Simulation summary

At the DFT-PBEsol level, a Ge(C) center (next to 1 Si, 2 Ti and 1 W) in WTi₂SiC₄ in No. 6 (1 of 16 replaced) shows a substitution energy of 1.7 eV. According to DFT-HSE06, a neutral Pt vacancy (site 1 of 5) in Pt9NiSi5 in I-4m2 (30-atom cell) has a density of states within about 0.4 eV of the Fermi level of 0.259 states/eV per atom. According to optB88-vdW, a neutral Pt-on-Si antisite in PtGaSi in P4/nmm (24-atom cell, from the pure elements) (remark: doubtful: it includes the strain energy of another functional's geometry) has a formation energy of 1.0 eV. According to HSE06+D3, an atomically thin sheet of SbSe₂ in No. 12 (2-layer stack) (remark: doubtful) has an electron affinity of 3.8 eV. At the DFT (LDA) level, an atomically thin sheet of Ni₂Se₃S in No. 12 (2-layer stack) shows a theoretical band gap of 0.0 eV. According to DFT-r2SCAN, a Fe(Ir) center in HfIrRhSn in No. 119 (dopant: Fe, 20%) (remark: doubtful: the average over energy may be far from the value at the Fermi level itself, and can even change the other way) has a density of states within about 0.4 eV of the Fermi level of 0.319 states/eV per atom. At the DFT-HSE06 level, the (100) Sr₂Pd₂Bi₃ surface in No. 12 (film thickness 10.6 Å) shows a work function of 3.2 eV. At the optPBE-vdW level, the (100) Ag₂CuSbTe₄ surface in No. 121 (film thickness 15.5 Å) (remark: doubtful: it includes the strain energy of another functional's geometry) shows a surface energy of 0.4 J/m2. According to DFT-HSE06, a Sb(S) center in BaAg₂SiSTe₃ in No. 1 (1 of 4 replaced) (remark: doubtful: it includes the strain energy of another functional's geometry) has a substitution energy of 2.4 eV. At the optB86b-vdW level, a neutral Vac(Pt) center in LaPtCu₄ in No. 216 (24-atom simulation cell, with respect to the elemental phases) (remark: doubtful: it includes the strain energy of another functional's geometry) shows a formation energy of 2.1 eV. According to rigid-ion Morse (force field), rock-salt CaO in Fm-3m has a volume of 14 Å³/atom. Measurements on it find a volume of 13.94 Å³/atom (298 K, diffraction). According to DFT-HSE06, the (100) Cd₄ZnS₄Te surface in No. 119 (film thickness 6.2 Å) has an electron affinity of 3.7 eV. At the r2SCAN+rVV10 level, the (100) surface of FeCo5Ni12 in Cmmm (10.4 Å film) shows a work function of 4.8 eV. At the DFT-r2SCAN level, a C(B) center in Ti₂TaB₆ in No. 191 (1 of 18 replaced) (remark: doubtful) shows a substitution energy of 2.1 eV. At the WC level, the (100) SrLa₅Ag₆ surface in No. 65 (film thickness 8.0 Å) shows a density of states within about 0.2 eV of the Fermi level of 1.060 states/eV per atom. At the DFT (LDA) level, a neutral Na(Tl) center in NaTlS₃ in No. 8 (simulation box of 30 atoms) shows a theoretical widest gap near the Fermi level of 1.134 eV and a theoretical gap between filled and empty levels of 1.134 eV. According to DFT-r2SCAN, Co₃Ni₂Si₅ in No. 123 has a density of states within about 0.2 eV of the Fermi level of 0.574 states/eV per atom. At the rev-vdW-DF2 level, the (100) AuCu surface in No. 141 (film thickness 11.3 Å) (remark: doubtful: it includes the strain energy of another functional's geometry) shows a surface energy of 1.5 J/m2. According to DFT-r2SCAN, a neutral Hᵢ center in Pd₃S₈ in No. 148 (simulation box of 33 atoms) has a largest shift of a host atom of 0.140 Å. At the DFT (LDA) level, a Mn(Ni) center in HfPtNi₄ in No. 216 (1 of 16 replaced) shows a density of states within about 0.4 eV of the Fermi level of 1.054 states/eV per atom, a spin polarisation near the Fermi level of 1.40 %, a net spin moment of the cell of 3.327 μB and a largest spin moment on one atom of 2.591 μB. At the DFT-r2SCAN level, a neutral Vac(Na) center in K₃NaZn₂Sn₂ in No. 6 (simulation box of 32 atoms) (remark: doubtful: the moment doesn't fit the electron count, so bands are partly filled on this k-mesh) shows a net spin moment of the cell of 0.750 μB and a largest spin moment on one atom of 0.110 μB. At the TASK level, Pd₃Au₃Ag in No. 176 (remark: doubtful: the average over energy may be far from the value at the Fermi level itself, and can even change the other way) shows a density of states within about 0.4 eV of the Fermi level of 0.588 states/eV per atom. At the rev-vdW-DF2 level, In4AlGaP2Bi4 in C222 shows a highest zone-centre vibration of the computed cell of 272.3 cm⁻¹ and an energy of mixing from In2GaPBi2 and In2AlPBi2 in the I-4m2 structure of 0.972 meV/atom. According to DFT-r2SCAN, Sn substituting for Ti (5-fold site) in Ti4N3 in Cmmm (1 in 16) has a lattice constant a of 6.044 Å, a lattice constant b of 8.392 Å, a lattice constant c of 3.026 Å, a mean distance from the doped site to its 5 nearest neighbours of 2.301 Å and a change in volume per atom of 2.226 %.